Computed values

formula & symmetry & system & method & net spin moment [Bohr magnetons per atom] & measured \\
\hline
full-Heusler GaMnCo$_{2}$ & - & under uniaxial strain of -0.8% in the [110] direction & PBEsol+SOC & 1.0 & unstrained GaMnCo2 (L2_1 full Heusler, Fm-3m): saturation moment per atom = 0.975 μB (single crystal, 50 K, vibrating sample magnetometry) \\
MnTaSe3 & P21/m & - & hybrid DFT (HSE06) & 0.0 & - \\
VHf$_{2}$S$_{4}$Te$_{2}$ & No. 8 & - & r2SCAN+SOC & 0.2 & - \\
Cu2GaTiS4 & I-4 & on the lattice of Cu2GaAlS4 & DFT (r2SCAN) & 0.1 & - \\
Au$_{2}$Cr & No. 62 & P = 6 GPa & TASK & 0.0 & - \\
Co$_{7}$Pt & No. 187 & - & OFR2 & 1.5 & - \\
SmLiS$_{2}$ & No. 166 & - & DFT-PBEsol & 1.2 & - \\
Ni3In & P63/mmc & +4.5% biaxial strain in the (0001) plane & AM05 & 0.1 & - \\